Relaxed structures from a DFT study of Cu on Bi's site in SrBi2Ta2O9 (Cmc21)

They can include metastable forms and reference structures, such as a clean host or a free molecule. Learned potentials proposed many of the starting structures, and made any amorphous part.

A periodic cell (Bi15CuO72Sr8Ta16, charge -2), relaxed in r2SCAN with forces of up to 0.26 eV/Å left:
112
Lattice="0 0 -11.1166 0 11.1055 -5.5583 12.5713 -2.7764 0" pbc="T T T"
O 10.461 8.418 -15.532
O 1.667 8.379 -15.402
O 6.276 8.391 -15.139
O 12.539 3.93 -14.095
O 8.615 4.558 -14.103
O 3.926 7.292 -14.126
Ta 10.459 4.184 -14.011
Ta 2.088 6.958 -14.017
Sr 0.003 9.751 -13.983
Bi 7.52 6.758 -13.557
Bi 5.06 9.601 -13.623
Bi 5.008 3.942 -13.46
O 10.46 8.23 -12.751
O 10.444 2.686 -12.749
O 2.014 5.498 -12.73
O 1.718 2.739 -12.606
O 10.869 5.489 -12.61
O 1.686 8.279 -12.621
O 6.283 8.253 -12.38
O 6.293 2.662 -12.337
O 6.27 5.478 -12.345
O 3.962 4.014 -11.372
O 8.614 0.982 -11.306
O 12.541 1.607 -11.276
O 8.623 6.569 -11.311
O 12.561 7.178 -11.303
O 3.932 9.341 -11.307
Sr 0.015 1.401 -11.181
Ta 10.456 1.381 -11.224
Ta 2.135 4.164 -11.224
Sr 0.002 6.918 -11.209
Ta 10.468 6.924 -11.227
Ta 2.098 9.706 -11.231
Bi 7.528 -1.217 -10.758
Cu 5.756 1.461 -10.842
Bi 5.036 7.131 -10.799
Bi 7.526 4.316 -10.733
O 10.419 2.869 -9.967
O 10.491 8.409 -9.969
O 2.118 0.056 -9.915
O 2.049 5.628 -9.94
O 10.854 0.061 -9.826
O 1.773 2.825 -9.824
O 10.893 5.604 -9.838
O 1.666 8.371 -9.839
O 6.246 0.041 -9.55
O 6.262 5.667 -9.588
O 6.283 8.438 -9.575
O 6.438 2.885 -9.44
O 8.644 4.621 -8.552
O 3.931 7.305 -8.566
O 12.554 -1.612 -8.52
O 8.621 -1.05 -8.548
O 12.542 3.902 -8.502
Ta 10.47 -1.378 -8.445
Ta 2.17 1.412 -8.435
Sr 0.004 4.157 -8.427
Ta 10.476 4.181 -8.444
Ta 2.098 6.961 -8.444
Sr -0.001 9.74 -8.424
O 3.959 1.767 -8.235
Bi 7.482 1.236 -8.063
Bi 5.066 3.898 -8.086
Bi 7.525 6.749 -7.984
Bi 5.043 9.561 -7.983
O 2.067 -0.08 -7.16
O 10.401 2.685 -7.191
O 2.099 5.481 -7.167
O 10.446 8.237 -7.203
O 1.643 2.734 -7.051
O 1.676 8.282 -7.062
O 10.847 -0.06 -7.044
O 10.887 5.495 -7.048
O 6.25 -0.08 -6.791
O 6.272 5.425 -6.802
O 6.265 8.198 -6.79
O 6.316 2.679 -6.746
O 8.624 6.572 -5.792
O 3.928 9.274 -5.768
Sr 12.567 -1.405 -5.657
O 8.613 0.983 -5.702
Ta 10.451 1.378 -5.667
O 12.54 1.65 -5.748
O 3.924 3.768 -5.738
Ta 2.094 4.141 -5.676
Ta 10.467 6.939 -5.677
O 12.569 7.207 -5.747
Ta 2.114 9.723 -5.662
Sr 12.567 4.155 -5.643
Bi 7.53 -1.186 -5.217
Bi 5.013 1.576 -5.241
Bi 7.515 4.307 -5.222
Bi 5.019 7.081 -5.227
O 2.085 0.065 -4.378
O 10.435 2.867 -4.407
O 2.075 5.619 -4.391
O 10.896 0.057 -4.273
O 1.659 2.823 -4.277
O 10.862 5.62 -4.278
O 6.25 0.095 -4.014
O 6.303 2.848 -4.019
O 6.282 5.646 -4.027
O 8.632 -1.029 -3.052
O 3.933 1.774 -3.034
Ta 10.469 -1.37 -2.897
O 0.003 1.149 -2.932
Ta 2.102 1.406 -2.886
Sr 12.567 1.406 -2.856
Bi 7.502 1.238 -2.442
O 2.118 -0.074 -1.609
O 10.855 -0.066 -1.492
O 6.321 -0.153 -1.269

A periodic cell (Bi15CuO72Sr8Ta16), relaxed in r2SCAN with forces of up to 0.21 eV/Å left:
112
Lattice="0 0 -11.1166 0 11.1055 -5.5583 12.5713 -2.7764 0" pbc="T T T"
O 10.417 8.428 -15.549
O 1.673 8.38 -15.412
O 6.285 8.436 -15.114
O 12.543 3.93 -14.124
O 8.601 4.556 -14.095
O 3.922 7.347 -14.094
Ta 10.453 4.188 -14.013
Ta 2.067 6.958 -14.018
Sr 12.559 6.966 -13.993
Bi 7.523 6.745 -13.548
Bi 4.959 9.512 -13.504
Bi 4.98 3.937 -13.423
O 10.469 2.692 -12.758
O 10.437 8.231 -12.761
O 2.024 5.494 -12.742
O 1.719 2.735 -12.615
O 10.858 5.493 -12.613
O 1.653 8.278 -12.629
O 6.364 2.659 -12.316
O 6.276 5.441 -12.333
O 6.243 8.193 -12.337
O 3.958 3.98 -11.393
O 3.913 9.338 -11.384
O 8.624 1.008 -11.34
O 12.563 1.613 -11.267
O 8.602 6.563 -11.32
O 12.537 7.182 -11.284
Sr 0.009 1.407 -11.189
Ta 10.46 1.385 -11.23
Sr 12.557 4.145 -11.21
Ta 2.123 4.17 -11.221
Ta 10.456 6.934 -11.228
Ta 2.06 9.71 -11.237
Cu 6.155 1.434 -10.941
Bi 7.581 4.37 -10.757
Bi 5.013 7.064 -10.761
Bi 7.589 -1.304 -10.73
O 10.426 2.877 -9.974
O 10.438 8.428 -9.976
O 2.106 0.066 -9.927
O 2.105 5.647 -9.944
O 10.841 0.067 -9.833
O 1.772 2.829 -9.824
O 10.846 5.608 -9.836
O 1.666 8.379 -9.849
O 6.32 0.148 -9.659
O 6.399 2.728 -9.637
O 6.258 5.608 -9.576
O 6.248 8.398 -9.56
O 8.597 -1.041 -8.592
O 12.524 -1.615 -8.546
Ta 10.477 -1.377 -8.451
O 12.545 3.916 -8.517
O 8.599 4.561 -8.534
O 3.916 7.42 -8.498
Ta 2.145 1.412 -8.436
Sr 12.557 1.39 -8.437
Ta 10.453 4.18 -8.445
Ta 2.063 6.974 -8.437
Sr 12.55 6.963 -8.426
O 3.941 1.758 -8.211
Bi 7.568 1.179 -7.96
Bi 4.992 3.811 -8.023
Bi 7.501 6.721 -7.964
Bi 4.953 9.482 -7.943
O 2.019 -0.083 -7.174
O 10.415 2.678 -7.2
O 2.101 5.483 -7.184
O 10.434 8.236 -7.213
O 10.83 -0.06 -7.053
O 1.605 2.734 -7.065
O 10.857 5.493 -7.055
O 1.635 8.288 -7.063
O 6.279 -0.137 -6.807
O 6.34 2.671 -6.787
O 6.209 5.457 -6.77
O 6.293 8.271 -6.765
O 3.921 3.735 -5.851
O 8.596 6.577 -5.782
O 3.904 9.279 -5.821
Sr 12.555 -1.397 -5.652
O 8.604 0.976 -5.726
Ta 10.448 1.382 -5.664
O 12.547 1.653 -5.736
Ta 2.074 4.143 -5.69
Ta 10.45 6.94 -5.679
O 12.548 7.211 -5.738
Ta 2.078 9.729 -5.664
Sr 12.548 4.165 -5.645
Bi 7.51 -1.261 -5.194
Bi 5.014 1.56 -5.201
Bi 7.502 4.346 -5.204
Bi 5.014 7.098 -5.197
O 2.096 0.067 -4.393
O 10.409 2.869 -4.413
O 2.125 5.617 -4.4
O 10.871 0.065 -4.273
O 1.68 2.826 -4.291
O 10.841 5.623 -4.283
O 6.266 0.065 -3.994
O 6.315 2.832 -3.998
O 6.25 5.655 -3.995
O 12.559 -1.62 -2.96
O 8.606 -0.983 -2.989
O 3.936 1.775 -3.043
Ta 10.467 -1.366 -2.892
Ta 2.093 1.407 -2.889
Sr -0.001 4.181 -2.86
Bi 7.578 1.195 -2.55
O 2.096 -0.078 -1.627
O 10.865 -0.061 -1.496
O 6.272 0.057 -1.135

A periodic cell (Bi15CuO72Sr8Ta16, charge +2), relaxed in r2SCAN with forces of up to 0.62 eV/Å left:
112
Lattice="0 0 -11.1166 0 11.1055 -5.5583 12.5713 -2.7764 0" pbc="T T T"
O 10.48 8.436 -15.514
O 1.691 8.385 -15.419
O 6.317 8.395 -15.073
O 12.53 3.957 -14.139
O 8.616 4.534 -14.131
O 3.938 7.31 -14.076
Ta 10.488 4.178 -14.008
Sr 12.555 6.944 -14.022
Ta 2.078 6.981 -14.014
Bi 7.526 6.811 -13.607
Bi 4.995 9.531 -13.5
Bi 5.002 3.946 -13.381
O 10.469 2.682 -12.759
O 10.456 8.24 -12.761
O 1.952 5.529 -12.744
O 1.786 2.753 -12.622
O 10.862 5.492 -12.618
O 1.671 8.318 -12.642
O 6.352 5.458 -12.348
O 6.284 8.196 -12.321
O 6.152 2.547 -12.201
O 3.965 4.206 -11.433
O 8.627 0.983 -11.316
O 12.567 1.584 -11.256
O 3.955 9.293 -11.321
O 0 10 -11.337
Sr 0.021 1.416 -11.238
Ta 10.462 1.385 -11.22
Ta 2.127 4.197 -11.231
O 8.651 6.465 -11.233
Sr 0.017 6.908 -11.219
Ta 10.549 6.952 -11.227
Ta 2.123 9.71 -11.233
Cu 5.702 1.194 -10.931
Bi 7.559 -1.301 -10.772
Bi 7.708 4.551 -10.79
Bi 5.031 7.042 -10.768
O 2.091 0.065 -9.97
O 10.458 2.886 -9.985
O 10.461 8.428 -9.973
O 2.067 5.663 -9.943
O 1.687 8.398 -9.852
O 10.87 0.045 -9.823
O 1.85 2.837 -9.836
O 10.936 5.622 -9.849
O 4.811 2.245 -9.69
O 6.229 0.013 -9.629
O 6.271 5.548 -9.544
O 6.282 8.359 -9.535
O 4.142 1.56 -8.588
O 8.647 4.618 -8.594
Ta 10.427 -1.353 -8.45
O 8.594 -1.005 -8.492
O 0.09 1.163 -8.516
Ta 2.042 1.378 -8.485
O 12.568 3.928 -8.497
Sr 0.035 4.182 -8.458
Ta 10.498 4.194 -8.455
O 3.946 7.378 -8.501
Ta 2.078 6.978 -8.447
Sr 0.006 9.766 -8.418
Bi 4.955 9.452 -7.954
Bi 7.573 1.146 -7.861
Bi 7.557 6.777 -7.926
Bi 4.974 4.114 -7.788
O 2.233 -0.055 -7.194
O 10.449 2.689 -7.219
O 2.141 5.487 -7.188
O 10.457 8.262 -7.207
O 10.916 -0.068 -7.074
O 1.814 2.728 -7.08
O 10.86 5.512 -7.06
O 1.662 8.296 -7.074
O 6.32 2.729 -6.862
O 6.277 -0.135 -6.748
O 6.228 5.535 -6.736
O 6.321 8.296 -6.731
O 8.631 0.992 -5.877
O 3.989 3.878 -5.769
O 0.011 4.407 -5.781
O 8.61 6.614 -5.791
O 12.557 7.203 -5.751
O 3.931 9.282 -5.809
Ta 10.499 1.389 -5.692
Ta 2.096 4.178 -5.665
Sr 12.56 4.18 -5.655
Ta 10.479 6.954 -5.678
Ta 2.1 9.716 -5.684
Sr 0.029 1.414 -5.636
Bi 5.015 7.101 -5.154
Bi 7.513 -1.278 -5.13
Bi 5.062 1.562 -5.121
Bi 7.588 4.34 -5.104
O 2.106 0.086 -4.415
O 10.433 2.855 -4.435
O 2.1 5.64 -4.398
O 10.858 0.068 -4.298
O 1.715 2.847 -4.298
O 10.829 5.623 -4.294
O 6.385 2.827 -3.978
O 6.298 5.677 -3.987
O 6.277 0.071 -3.946
O 3.962 1.77 -3.072
O 8.607 -0.977 -2.958
O 0.014 1.194 -2.959
Ta 10.466 -1.345 -2.887
Ta 2.113 1.411 -2.893
Sr 0.008 4.184 -2.851
Bi 7.54 1.236 -2.401
O 2.117 -0.077 -1.644
O 10.874 -0.046 -1.503
O 6.261 -0.037 -1.109

A periodic cell (Bi15CuO72Sr8Ta16, charge +4), relaxed in r2SCAN with forces of up to 0.17 eV/Å left:
112
Lattice="0 0 -11.1166 0 11.1055 -5.5583 12.5713 -2.7764 0" pbc="T T T"
O 10.468 8.393 -15.498
O 1.716 8.355 -15.411
O 6.265 8.398 -15.086
O 8.602 4.492 -14.127
O 3.959 7.359 -14.12
Ta 10.462 4.151 -13.998
O 0.033 6.677 -14.048
Ta 2.099 6.927 -13.989
Sr 12.532 6.862 -14.015
Bi 5.117 3.929 -13.583
Bi 7.486 6.772 -13.456
Bi 4.943 9.52 -13.504
O 10.456 2.71 -12.702
O 2.27 5.482 -12.66
O 1.718 8.303 -12.655
O 10.413 8.272 -12.735
O 1.869 2.78 -12.623
O 10.827 5.514 -12.635
O 6.374 2.68 -12.254
O 6.249 5.409 -12.292
O 6.227 8.212 -12.309
O 0.021 9.99 -11.371
Sr 12.5 -1.439 -11.331
O 8.592 1.032 -11.31
O 0.038 4.483 -11.34
O 8.578 6.61 -11.298
O 3.947 9.284 -11.327
Ta 2.07 9.755 -11.276
Ta 10.399 1.369 -11.217
Ta 1.911 4.17 -11.19
Sr 12.537 4.231 -11.223
Ta 10.436 6.953 -11.243
Cu 6.145 1.436 -10.898
Bi 7.481 -1.35 -10.762
Bi 7.555 4.338 -10.762
Bi 4.88 7.193 -10.725
O 3.755 3.268 -10.522
O 2.182 0.109 -9.959
O 10.885 0.019 -9.854
O 1.336 2.795 -9.872
O 10.462 2.828 -9.923
O 2.176 5.594 -9.903
O 10.847 5.619 -9.868
O 1.697 8.393 -9.899
O 10.497 8.406 -9.934
O 6.263 0.12 -9.611
O 6.486 2.722 -9.578
O 6.08 5.43 -9.462
O 6.256 8.352 -9.544
O 3.802 2.731 -9.249
O 12.562 3.975 -8.578
Ta 10.375 -1.376 -8.464
O 8.551 -1.078 -8.53
Ta 1.847 1.423 -8.526
Ta 10.447 4.215 -8.457
O 8.605 4.593 -8.525
Ta 2.027 7.011 -8.454
Sr 12.568 6.997 -8.464
O 3.912 7.456 -8.513
O 0.025 1.03 -8.426
Sr 12.485 1.479 -8.393
Bi 7.6 1.137 -7.966
Bi 5.267 3.97 -7.96
Bi 7.544 6.789 -7.927
Bi 4.91 9.463 -7.908
O 2.296 0.006 -7.208
O 10.486 2.735 -7.152
O 10.504 8.283 -7.161
O 10.856 -0.047 -7.098
O 1.729 2.747 -7.127
O 10.887 5.531 -7.077
O 2.012 5.575 -7.148
O 1.642 8.336 -7.088
O 6.269 -0.14 -6.78
O 6.353 2.611 -6.805
O 6.252 5.468 -6.768
O 6.308 8.29 -6.734
O 3.987 3.89 -6.133
O 8.61 1.003 -5.752
O 8.597 6.581 -5.809
O 3.917 9.217 -5.813
Ta 10.437 1.372 -5.681
Ta 2.101 4.179 -5.726
O 0.051 4.359 -5.727
Sr 0.003 6.927 -5.66
Ta 10.474 6.917 -5.676
Ta 2.08 9.712 -5.655
O 0.004 9.957 -5.683
Sr 0.006 1.421 -5.622
Bi 7.486 -1.321 -5.217
Bi 5.036 1.446 -5.135
Bi 7.59 4.355 -5.093
Bi 4.927 7.108 -5.117
O 2.105 0.071 -4.398
O 10.487 2.817 -4.375
O 2.196 5.589 -4.368
O 10.851 0.038 -4.3
O 1.852 2.824 -4.337
O 10.837 5.566 -4.305
O 6.284 0.05 -3.996
O 6.306 2.84 -3.977
O 6.192 5.552 -3.92
O 4.019 1.688 -3.064
Ta 10.455 -1.353 -2.898
O 8.595 -1.005 -2.932
O 0.048 1.25 -2.936
Ta 2.157 1.395 -2.889
Sr 0.021 4.139 -2.941
Bi 7.6 1.138 -2.49
O 2.116 -0.074 -1.619
O 10.861 -0.004 -1.517
O 6.242 0.078 -1.082

A periodic cell (Bi15CuO72Sr8Ta16, charge +4, atomic moments summing to 1.7 μB), relaxed in r2SCAN with forces of up to 0.33 eV/Å left:
112
Lattice="0 0 -11.1166 0 11.1055 -5.5583 12.5713 -2.7764 0" pbc="T T T"
O 10.478 8.422 -15.479
O 1.7 8.4 -15.412
O 6.331 8.339 -15.062
O 8.617 4.528 -14.156
O 12.532 3.984 -14.126
O 3.939 7.319 -14.071
Ta 10.494 4.182 -13.999
Sr 12.53 6.92 -14.021
Ta 2.07 6.997 -14
Bi 7.51 6.801 -13.585
Bi 4.973 9.479 -13.48
Bi 5.083 3.85 -13.394
O 10.493 2.705 -12.724
O 1.945 5.545 -12.731
O 10.443 8.268 -12.731
O 1.719 2.754 -12.622
O 10.85 5.514 -12.621
O 1.671 8.339 -12.639
O 6.349 5.403 -12.347
O 6.284 8.183 -12.298
O 6.235 2.481 -12.231
O 3.951 4.078 -11.564
O 8.632 0.993 -11.35
Sr 12.555 -1.369 -11.251
O 3.961 9.285 -11.333
O 0.009 10.02 -11.326
Ta 10.446 1.38 -11.211
Ta 2.066 4.201 -11.24
O 0.029 4.371 -11.221
O 8.647 6.475 -11.211
Sr 0.013 6.932 -11.221
Ta 10.546 6.96 -11.221
Ta 2.127 9.727 -11.228
Cu 5.808 1.13 -11.019
Bi 7.564 -1.405 -10.79
Bi 7.732 4.571 -10.739
Bi 5.006 7.048 -10.736
O 2.113 0.089 -9.965
O 10.461 2.866 -9.954
O 10.94 5.616 -9.857
O 2.155 5.658 -9.949
O 1.708 8.412 -9.853
O 10.458 8.418 -9.942
O 10.86 0.024 -9.825
O 4.831 2.163 -9.797
O 1.868 2.84 -9.83
O 6.24 -0.056 -9.708
O 6.275 5.572 -9.523
O 6.27 8.372 -9.526
O 4.253 1.468 -8.844
O 8.653 4.625 -8.573
O 8.541 -1.017 -8.462
O 0.077 1.159 -8.478
Ta 1.934 1.375 -8.47
Sr 0.009 4.201 -8.453
Ta 10.502 4.21 -8.453
O 0.022 6.711 -8.522
O 3.959 7.387 -8.496
Ta 10.358 -1.348 -8.44
Ta 2.072 6.986 -8.444
Sr 0.009 9.759 -8.42
Bi 7.57 6.803 -7.935
Bi 4.931 9.435 -7.949
Bi 7.556 1.155 -7.84
Bi 4.928 4.221 -7.707
O 2.276 -0.045 -7.202
O 10.478 2.723 -7.195
O 2.145 5.498 -7.188
O 10.46 8.293 -7.169
O 10.89 -0.052 -7.088
O 1.866 2.735 -7.086
O 10.881 5.535 -7.067
O 1.676 8.306 -7.07
O 6.207 2.69 -6.893
O 6.239 -0.123 -6.748
O 6.228 5.568 -6.712
O 6.311 8.296 -6.722
O 8.61 1.041 -5.888
O 0.015 4.395 -5.794
O 8.608 6.589 -5.769
O 3.937 9.284 -5.801
Ta 10.488 1.398 -5.696
O 3.991 3.94 -5.73
Sr 12.561 4.189 -5.654
Ta 10.482 6.949 -5.669
O 12.565 7.214 -5.734
Ta 2.103 9.724 -5.678
Sr 0 1.431 -5.624
Ta 2.075 4.199 -5.647
Bi 7.476 -1.304 -5.163
Bi 5.021 1.553 -5.116
Bi 7.613 4.385 -5.09
Bi 4.972 7.1 -5.122
O 2.164 0.114 -4.412
O 10.457 2.834 -4.405
O 2.081 5.658 -4.39
O 10.842 0.063 -4.307
O 1.698 2.854 -4.305
O 10.832 5.61 -4.301
O 6.285 0.099 -3.973
O 6.351 2.859 -3.958
O 6.252 5.633 -3.948
O 0.024 1.187 -2.967
O 3.949 1.914 -3.028
Ta 10.461 -1.344 -2.886
O 8.602 -0.973 -2.945
Ta 2.077 1.428 -2.882
Sr 12.561 1.43 -2.869
Bi 7.653 1.163 -2.459
O 2.138 -0.062 -1.645
O 10.891 -0.021 -1.517
O 6.341 -0.068 -1.161

A periodic cell (Bi15CuO72Sr8Ta16, charge -3, atomic moments summing to 0.8 μB), relaxed in r2SCAN with forces of up to 0.22 eV/Å left:
112
Lattice="0 0 -11.1166 0 11.1055 -5.5583 12.5713 -2.7764 0" pbc="T T T"
O 10.461 8.395 -15.505
O 1.668 8.373 -15.405
O 6.272 8.396 -15.142
O 12.54 3.928 -14.099
O 8.612 4.566 -14.099
O 3.927 7.301 -14.12
Ta 10.464 4.184 -14.027
Ta 2.082 6.957 -14.029
Sr 0 9.75 -14
Bi 5.053 9.59 -13.612
Bi 5.002 3.938 -13.458
Bi 7.532 6.746 -13.548
O 10.45 2.717 -12.717
O 2.006 5.524 -12.703
O 10.473 8.263 -12.72
O 1.711 2.751 -12.614
O 10.882 5.505 -12.619
O 1.675 8.293 -12.628
O 6.281 8.245 -12.379
O 6.293 2.661 -12.337
O 6.269 5.473 -12.343
O 3.964 4.012 -11.379
O 8.613 0.977 -11.31
O 12.543 1.609 -11.268
O 8.622 6.566 -11.332
O 12.561 7.177 -11.288
O 3.933 9.339 -11.322
Sr 0.014 1.399 -11.201
Ta 10.463 1.376 -11.241
Ta 2.13 4.162 -11.237
Sr 0 6.916 -11.225
Ta 10.473 6.92 -11.243
Ta 2.091 9.702 -11.244
Bi 7.538 -1.211 -10.753
Cu 5.76 1.461 -10.844
Bi 5.034 7.13 -10.795
Bi 7.525 4.31 -10.731
O 2.126 0.04 -9.895
O 10.421 2.847 -9.939
O 2.052 5.611 -9.916
O 10.485 8.39 -9.942
O 10.86 0.054 -9.832
O 1.771 2.819 -9.829
O 10.89 5.598 -9.841
O 1.668 8.364 -9.844
O 6.248 0.044 -9.553
O 6.264 5.668 -9.592
O 6.281 8.439 -9.576
O 6.431 2.886 -9.44
O 3.933 7.312 -8.565
O 12.56 -1.612 -8.528
Ta 10.478 -1.376 -8.462
O 8.622 -1.041 -8.549
O 12.545 3.905 -8.501
Ta 10.478 4.181 -8.46
O 8.639 4.618 -8.545
Ta 2.093 6.961 -8.455
Ta 2.163 1.411 -8.448
Sr 0.004 4.16 -8.447
Sr 12.568 6.96 -8.441
O 3.956 1.77 -8.229
Bi 7.489 1.226 -8.056
Bi 5.048 3.882 -8.075
Bi 7.531 6.739 -7.982
Bi 5.035 9.553 -7.977
O 10.411 2.715 -7.158
O 10.452 8.268 -7.17
O 2.053 -0.054 -7.133
O 10.863 -0.045 -7.054
O 1.631 2.749 -7.059
O 2.098 5.506 -7.139
O 10.895 5.511 -7.056
O 1.668 8.296 -7.069
O 6.251 -0.087 -6.793
O 6.27 5.421 -6.803
O 6.261 8.19 -6.791
O 6.313 2.673 -6.747
O 8.62 6.564 -5.795
O 3.929 9.267 -5.779
Sr 12.566 -1.408 -5.674
O 8.613 0.975 -5.714
Ta 10.457 1.373 -5.682
O 12.544 1.655 -5.735
O 3.924 3.757 -5.747
Ta 2.086 4.139 -5.688
Sr 12.565 4.157 -5.659
Ta 10.47 6.934 -5.692
Ta 2.105 9.719 -5.674
O 0.001 9.983 -5.736
Bi 7.537 -1.184 -5.215
Bi 5.007 1.579 -5.237
Bi 7.514 4.311 -5.218
Bi 5.014 7.081 -5.222
O 2.09 0.047 -4.356
O 10.427 2.845 -4.38
O 2.083 5.601 -4.367
O 10.901 0.051 -4.278
O 1.657 2.815 -4.282
O 10.865 5.613 -4.282
O 6.253 0.096 -4.018
O 6.302 2.846 -4.019
O 6.279 5.644 -4.025
O 8.63 -1.02 -3.052
O 3.935 1.778 -3.035
Ta 10.474 -1.37 -2.913
O 0.003 1.146 -2.933
Ta 2.096 1.405 -2.899
Sr 12.568 1.407 -2.873
Bi 7.507 1.227 -2.44
O 2.112 -0.047 -1.581
O 10.865 -0.05 -1.501
O 6.321 -0.158 -1.27

A periodic cell (Bi15CuO72Sr8Ta16, charge -1, atomic moments summing to 1 μB), relaxed in r2SCAN with forces of up to 0.17 eV/Å left:
112
Lattice="0 0 -11.1166 0 11.1055 -5.5583 12.5713 -2.7764 0" pbc="T T T"
O 10.447 8.421 -15.539
O 1.673 8.379 -15.408
O 6.287 8.41 -15.12
O 12.543 3.929 -14.107
O 8.611 4.559 -14.101
O 3.928 7.321 -14.118
Ta 10.459 4.186 -14.012
Ta 2.081 6.958 -14.019
Sr -0.001 9.745 -13.988
Bi 5.024 9.558 -13.562
Bi 7.528 6.75 -13.55
Bi 5.007 3.943 -13.443
O 10.453 2.687 -12.754
O 10.456 8.229 -12.755
O 2.025 5.498 -12.734
O 1.723 2.737 -12.612
O 10.866 5.49 -12.61
O 1.674 8.279 -12.626
O 6.271 8.227 -12.354
O 6.347 2.673 -12.346
O 6.275 5.464 -12.338
O 3.966 3.991 -11.385
O 3.928 9.34 -11.352
O 8.615 1 -11.31
O 12.554 1.608 -11.272
O 8.616 6.567 -11.315
O 12.552 7.179 -11.291
Sr 0.015 1.405 -11.187
Ta 10.459 1.383 -11.226
Sr 12.57 4.142 -11.207
Ta 2.133 4.166 -11.225
Ta 10.466 6.928 -11.226
Ta 2.085 9.706 -11.236
Cu 6.04 1.432 -10.896
Bi 7.56 4.351 -10.75
Bi 5.026 7.111 -10.772
Bi 7.568 -1.264 -10.734
O 10.428 2.873 -9.97
O 10.464 8.419 -9.971
O 2.115 0.06 -9.92
O 2.08 5.634 -9.94
O 10.85 0.063 -9.83
O 1.78 2.826 -9.825
O 10.871 5.606 -9.836
O 1.673 8.371 -9.845
O 6.299 0.075 -9.579
O 6.411 2.801 -9.555
O 6.26 5.634 -9.58
O 6.271 8.422 -9.559
O 8.616 -1.053 -8.568
O 12.545 -1.612 -8.531
O 12.544 3.91 -8.505
O 8.623 4.588 -8.545
O 3.931 7.361 -8.533
Ta 10.482 -1.378 -8.447
Ta 2.16 1.411 -8.436
Sr 0.001 4.164 -8.433
Ta 10.469 4.179 -8.443
Ta 2.093 6.968 -8.44
Sr 12.565 6.961 -8.427
O 3.956 1.758 -8.229
Bi 5.046 3.843 -8.092
Bi 7.54 1.195 -8.008
Bi 7.517 6.739 -7.975
Bi 5.021 9.558 -7.941
O 2.047 -0.08 -7.165
O 10.406 2.68 -7.195
O 2.105 5.482 -7.173
O 10.441 8.235 -7.207
O 1.63 2.735 -7.058
O 1.664 8.286 -7.062
O 10.842 -0.061 -7.049
O 10.872 5.493 -7.049
O 6.273 -0.109 -6.794
O 6.334 2.678 -6.782
O 6.242 5.442 -6.795
O 6.292 8.248 -6.77
O 3.927 3.74 -5.781
O 8.613 6.575 -5.784
O 3.924 9.286 -5.788
Sr 12.565 -1.401 -5.653
O 8.612 0.975 -5.711
Ta 10.454 1.379 -5.664
O 12.543 1.649 -5.742
Ta 2.093 4.14 -5.684
Ta 10.462 6.939 -5.677
O 12.563 7.209 -5.746
Ta 2.098 9.725 -5.664
Sr 12.564 4.158 -5.645
Bi 7.528 -1.224 -5.201
Bi 5.017 1.582 -5.231
Bi 7.511 4.335 -5.223
Bi 5.022 7.091 -5.211
O 2.093 0.063 -4.383
O 10.423 2.867 -4.409
O 2.102 5.616 -4.394
O 10.884 0.059 -4.271
O 1.668 2.822 -4.284
O 10.856 5.62 -4.281
O 6.258 0.076 -3.998
O 6.32 2.838 -4.017
O 6.27 5.651 -4.014
O 8.618 -1.006 -3.009
O 3.938 1.774 -3.041
O 12.568 -1.626 -2.94
Ta 10.469 -1.369 -2.893
Ta 2.101 1.407 -2.89
Sr 0.001 4.182 -2.859
Bi 7.538 1.218 -2.512
O 2.115 -0.073 -1.615
O 10.857 -0.063 -1.491
O 6.288 -0.032 -1.185
